First-principles data

According to HSE06, the BiKTe2 (11-20) surface in R-3m (6.8 Å slab) has a calculated direct gap E_g,dir of 1.177 eV.

According to HSE06, the Hg3CdTe4 (11-20) surface in R3m (11.5 Å slab) has a calculated direct gap E_g,dir of 1.190 eV.

According to HSE06, the ZnMg4Se5 (100) surface in I-4m2 (4.1 Å slab) has a calculated direct gap E_g,dir of 3.853 eV.

At the r2SCAN+D3(BJ) level, Al3InPAs3 in P3m1 shows a calculated direct gap E_g,dir of 1.593 eV.

At the HSE06+D3(BJ) level, a nanosheet of AsSeCl in P3m1 (1-layer-thick film) shows a calculated direct gap E_g,dir of 2.722 eV and a hole effective mass (harmonic mean over directions) of 0.718 m_e.

At the PBEsol level, BaNiO3 in P63mc shows a calculated direct gap E_g,dir of 1.192 eV.

According to HSE06, the Zn2Hg2CdTe5 (100) surface in C2 (5.0 Å slab) has a calculated direct gap E_g,dir of 2.840 eV.

At the HSE03 level, the AuBa2P (110) surface in Fm-3m (8.3 Å slab) shows a calculated direct gap E_g,dir of 0.641 eV.

According to HSE06, HgS in Pmmn has a calculated direct gap E_g,dir of 0.757 eV. In experiments on HgS (P3121), the band gap is 2.0 eV (red form).

At the GW (G₀W₀@r2SCAN) level, Al2GaB2N5 in Imm2 shows a calculated direct gap E_g,dir of 4.144 eV.

According to HSE06, the Zn3MgO4 (100) surface in C2/m (11.0 Å slab) has a calculated direct gap E_g,dir of 3.308 eV. Measurements on Mg0.25Zn0.75O (alloy, wurtzite, P63mc) find a band gap of 3.8 eV (film, 300 K, optical absorption).

According to HSE03, the InHBr (001) surface in C2/m (8.9 Å slab) has a calculated direct gap E_g,dir of 3.090 eV.

At the rev-vdW-DF2 level, a nanosheet of Ga2InTe3 in C2/m (1-layer-thick film) shows a calculated direct gap E_g,dir of 1.232 eV.

According to MS0, the In2Se5 (100) surface in I4/m (7.3 Å slab) has a calculated direct gap E_g,dir of 2.223 eV.

At the HSE06 level, the SnPb4S3Se2 (100) surface in Imm2 (8.4 Å slab) shows a calculated direct gap E_g,dir of 1.763 eV.

At the HISS level, the Rb4SSe (101) surface in P4/mmm (18.0 Å slab) shows a calculated direct gap E_g,dir of 2.875 eV.

At the HISS level, the Ga5As4Sb (100) surface in I-4m2 (4.1 Å slab) shows a calculated direct gap E_g,dir of 1.909 eV.

At the HISS level, the Ag2CaSiSe4 (100) surface in I222 (3.5 Å slab) shows a calculated direct gap E_g,dir of 3.304 eV.

At the HSE06 level, Al2In3P3As2 in Imm2 shows a calculated direct gap E_g,dir of 1.649 eV.

At the r2SCAN level, the Cd2MgTe3 (010) surface in Cc (13.7 Å slab) shows a calculated direct gap E_g,dir of 2.091 eV.

At the TPSS level, the AgRbH2Br4 (010) surface in I222 (12.1 Å slab) shows a calculated direct gap E_g,dir of 3.387 eV.

According to r2SCAN, the YSiO (11-20) surface in R-3m (3.8 Å slab) has a calculated direct gap E_g,dir of 0.518 eV.

At the HSE06 level, Ga2AlSb3 in P63mc shows a calculated direct gap E_g,dir of 0.904 eV.

At the HSE06 level, the SnGe5 (110) surface in Cmc21 (12.3-Å-thick slab passivated with hydrogen) shows a calculated direct gap E_g,dir of 1.504 eV.